Simulation summary

formula  space group  system  expt.  functional  atomic volume [Å³/atom]
hexagonal Ag$_{6}$BSi$_{2}$  P$\bar{6}$2m  -  -  SevenNet-0 (machine-learned potential)  16.7
Ta2O5  C2/m  -  Ta2O5 (Pmmm): volume = 12.73 Å³/atom (diffraction)  PET-OMat-S (machine-learned potential)  18.6
trigonal Zr$_{3}$CN$_{2}$  P$\bar{3}$m1  +2.25% uniaxial strain along [1-100]  -  DFT-PBEsol  12.3
BaSrZr2O6  P4/mmm  -  -  SevenNet-0 (machine-learned potential)  15.1
rhombohedral ScBi$_{2}$FeO$_{6}$  R3  -  -  DFT-PBEsol  12.9
orthorhombic Li$_{2}$SrTaNbO$_{7}$  Cmmm  -  -  DFT-PBE  12.2
Ta2NbCo9  P-3m1  -  -  SevenNet-0 (machine-learned potential)  12.1
cubic MnTe$_{2}$  Pa$\bar{3}$  -  -  DFT (LDA)  20.5
orthorhombic Ga$_{2}$AlAs$_{3}$  Imm2  +1.6% uniaxial strain along [010]  -  DFT-PBE  23.9
E-phase TiNiSi  -  -  volume = 13.19 Å³/atom (diffraction)  DFT-PBEsol  12.8
rock-salt CaS  -  at 2 GPa  CaS (Fm-3m) at ambient pressure: volume = 23.03 Å³/atom (diffraction)  PET-MAD-S 1.6 (machine-learned potential)  22.5
ZrO2  P42/nmc  +1.6% uniaxial strain along [100]  unstrained ZrO2 (P42/nmc): volume = 11.16 Å³/atom (diffraction)  DFT-PBEsol  11.2